AgTi (Pm-3m)
functional: RPA@PBEsol
remark: doubtful: it includes the strain energy of another functional's geometry
heat of formation: 0.13 eV/atom
measured: AgTi (P4/nmm): formation enthalpy -3.199 kJ/mol (powder, direct synthesis calorimetry)

BaIrO6Pt (P312)
functional: r²SCAN+rVV10
remark: doubtful: it includes the strain energy of another functional's geometry
heat of formation: -1.34 eV/atom

ordered HfS1.5Se0.5 (Pm)
functional: N12
remark: doubtful: it includes the strain energy of another functional's geometry
heat of formation: -1.42 eV/atom

Hg2PbTe3 (P-3m1)
functional: BLYP
heat of formation: -0.29 eV/atom

S2ScSr (Imma), P-1-ordered
functional: HSE
remark: doubtful: it includes the strain energy of another functional's geometry
heat of formation: -2.02 eV/atom

HfRuGe (Pnma)
functional: PET-OMat-S (machine-learned potential)
heat of formation: -0.69 eV/atom

MgSc3Se (Cmmm)
functional: WC
remark: doubtful: it includes the strain energy of another functional's geometry
heat of formation: -0.48 eV/atom

ClLuSe (Pmmn)
functional: r²SCAN+D3(BJ)
heat of formation: -2.32 eV/atom